Simulation summary

BaMnZnF₆ in No. 149 / PBEsol+U / atomic volume: 15.9 Å³/atom
ScTlSSe in P-6m2 / r²SCAN+rVV10 / harmonic mean of the directional hole effective masses: 0.300 m_0
CrRh₄ in No. 87, +1% uniaxial strain parallel to [100] / r²SCAN+rVV10 / DOS within ~0.2 eV of EF: 0.958 states/eV per atom / spin polarisation near the Fermi level: 23.89 % / maximum site-projected spin moment: 2.857 μ_B
beta-InSe in P63/mmc, +1% uniaxial strain along [1-100] / DFT (LDA) / atomic volume: 27.9 Å³/atom
W₂TiMoTe₈ in No. 187, -1.5% uniaxial strain parallel to [11-20] / rVV10 (remark: without LO-TO splitting) / maximum zone-center phonon frequency (no LO-TO splitting): 267 cm⁻¹
NaKSe in No. 129 / vdW-DF-cx / atomic volume: 30.3 Å³/atom; vs lab value: NaKSe (Pnma): volume = 28.00 Å³/atom (diffraction)
NaTl₂AlF₆ in No. 225 / hybrid DFT (HSE06) (remark: without LO-TO splitting) / maximum zone-center phonon frequency (no LO-TO splitting): 540 cm⁻¹
NbS₂ in No. 160, constrained to the NbSe₂ lattice / DFT (LDA) / calculated energy band gap: 0.00 eV; vs lab value: unstrained NbS2 (2H, P63/mmc): band gap = 0 eV (a metal, no gap)
SrPdAu4 in P-6m2 / SCAN+rVV10 / atomic volume: 20.0 Å³/atom
Rb₂Cu₂SeTe in No. 187 / AM05 (remark: doubtful: it includes the strain energy of another functional's geometry) / formation enthalpy: -0.52 eV atom⁻¹
SrGa2S2Se2 in Cccm / DFT-PBEsol / formation enthalpy: -1.12 eV atom⁻¹
Pb3Ge2Si in P3m1 / PET-OMat-S (machine-learned potential) (remark: metallic, and in good metals electrons carry most of the heat; the lattice part leaves out scattering by electrons, so may be too high) / lowest zone-center optical phonon frequency (negative if imaginary): 33.80 cm⁻¹ / average lattice thermal conductivity at room temperature: 7.541 W/mK / κL perpendicular to c at room temperature: 7.537 W/mK / κL,c(300 K): 7.547 W/mK / mean phonon thermal conductivity κph at room temperature, excluding phonon-isotope scattering: 7.628 W/mK